Simulation summary

Formula, Space group, Theory, Remark, Result, lab value
HfWTiC, P-6m2, optB86b-vdW, doubtful: it includes the strain energy of another functional's geometry, formation energy -0.23 eV atom⁻¹, -
CaB6, Pm-3m, GGA-PBEsol, -, V/N 10.1 Å³/atom, volume 10.21 Å³/atom (diffraction)